Within r2SCAN+D3(BJ), In₄Ga₂As₃PSb₂ (P1) is found to have a formation enthalpy of -0.30 eV/atom.

InAlB2As4 (Pmm2) was studied in r2SCAN, where its formation enthalpy equals -0.02 eV/atom.

Within r2SCAN+SOC, Ti₂N (dititanium nitride) (P3̄m1) is found to have a formation enthalpy of -1.44 eV/atom. As measured, Ti2N (P42/mnm) has a formation enthalpy of -397.4 kJ/mol (handbook value quoted as experimental).

Within vdW-DF-cx, H₂Cd₂O₃ (P3̄m1) is found to have a formation enthalpy of -1.14 eV/atom.

Within WC, In4GaP3Sb2 (Imm2) (remark: doubtful: it includes the strain energy of another functional's geometry) is found to have a formation enthalpy of -0.12 eV/atom.

Within PET-OMat-S (machine-learned potential), CsCl-type ZnMn is found to have a formation enthalpy of 0.04 eV/atom.

Within MACE-MPA-0 (machine-learned potential), Na₂TlPBr₆ (R3̄) is found to have a formation enthalpy of -1.04 eV/atom.

CdAl₄P₄Te (R3m) was studied in optB86b-vdW (remark: doubtful: it includes the strain energy of another functional's geometry), where its formation enthalpy equals -0.51 eV/atom.

Within r2SCAN, CsAgH₂I₄ (I422) is found to have a formation enthalpy of -0.48 eV/atom.

Within PBEsol, Mn₄SSeTe₂ (R3m) is found to have a formation enthalpy of -0.05 eV/atom.

Within r2SCAN, VTi₃ (Fm3̄m) is found to have a formation enthalpy of 0.10 eV/atom.

Within PBEsol, Ag₃AuSe₂ (R3̄m) is found to have a formation enthalpy of 0.13 eV/atom. In experiments on Ag3AuSe2 (I4132), the formation enthalpy is -77.17 kJ/mol (powder, 298.15 K, EMF of solid-state galvanic cells).

Within AM05, MgSnO₃ (magnesium metastannate) (C2/m) (remark: doubtful: it includes the strain energy of another functional's geometry) is found to have a formation enthalpy of -2.06 eV/atom.

RuNi₃Si₂ (P4mm) was studied in MS2, where its formation enthalpy equals -0.40 eV/atom.

Within PET-OMat-S+D3(BJ) (machine-learned potential), CsKMg2P2 (P4mm) is found to have a formation enthalpy of -0.67 eV/atom.

Within MACE-MPA-0 (machine-learned potential), FeMn₃PtNi₄ (Imm2) (remark: not the ground state) is found to have a formation enthalpy of -0.09 eV/atom.